CoCl2, sheet; DFT-PBE; electron affinity: 5.9 eV
AgLi3F4 (space group R-3m); DFT-r2SCAN (remark: doubtful: it includes the strain energy of another functional's geometry); formation energy: -2.6 eV per atom
hexagonal VBaSe3, under biaxial strain of +1% in the (0001) plane; DFT-PBEsol; density of states within about 0.2 eV of the Fermi level: 0.815 states/eV per atom; spin polarisation near the Fermi level: 73.73 %
AlInCdO4 (space group R3m), uniaxially strained by -2% along [11-20]; DFT-PBEsol; mean transverse strain: 0.661 %
W4Ti3 (space group Fmmm); DFT-PBE; lattice constant a: 3.167 Å; lattice constant b: 4.554 Å; lattice constant c: 31.81 Å; density: 12.73 g/cm³; mean distance to the nearest neighbour: 2.733 Å; shortest distance from Ti to its first shell of neighbours: 2.737 Å
Hf4CN2 (space group Cmme), external pressure of 5 GPa; PW91; volume: 13 Å³ per atom
BCT-ZnO; PET-OMAD-S (machine-learned potential) (remark: without LO-TO splitting); highest zone-center phonon: 567 cm⁻¹; vs experimental value: ZnO (P63mc): highest zone-centre phonon 552 cm⁻¹ (the silent B1 mode, at 10 K, by inelastic neutron scattering, on a single crystal)
AlYN2 (space group P3m1); DFT-PBEsol; lattice constant a: 3.447 Å; lattice constant c: 10.88 Å; density: 4.269 g/cm³; mean distance to the nearest neighbour: 2.000 Å; shortest distance from Al to its first shell of neighbours: 1.870 Å; longest distance from Al to its first shell of neighbours: 2.048 Å